Simulation summary

AlTi in P4/nmm, superlattice period 4 + 4; PBEsol; ρ(300 K): 30.5 μΩ cm; vs measured: AlTi (P4/mmm): resistivity 31 μΩ cm (295 K)